With DFT-r2SCAN, we obtain for Co3NiSi4 (R3) (at 12 GPa) a computed energy gap of 0.0 eV.
With DFT-HSE06, we obtain for yttrium zinc selenide (Y₂ZnSe₄) (#156) (1.5 GPa) a computed energy gap of 1.2 eV.
Experimentally, CrTe (P63/mmc) has a band gap of 0 eV (B8_1 (NiAs type), metallic, no gap). Calculations on NiAs-type CrTe with LDA (VWN) yield a computed energy gap of 0.0 eV.
With DFT-PBEsol, we obtain for ScIn2AlN4 (Pmm2) a computed energy gap of 0.8 eV.
With DFT-PBE, we obtain for Sc2AlN3 (Immm) (+6.75% shear strain between [001] and [100]) a computed energy gap of 0.5 eV.
Calculations on BaRu2SnO6 (P4/mmm) (at 8 GPa) with rSCAN yield a computed energy gap of 0.0 eV.
Experimentally, unstrained Ba2ZrTiO6 (alloy, Pm-3m) has a band gap of 3.3 eV (diffuse reflectance). With vdW-DF-cx, we obtain for Ba2ZrTiO6 (Pmm2) (-0.5% biaxial strain in the (010) plane) a computed energy gap of 2.3 eV.
Calculations on Li2 Nb1 O6 P1 (#146) with HSE06@PBE yield a computed energy gap of 5.1 eV.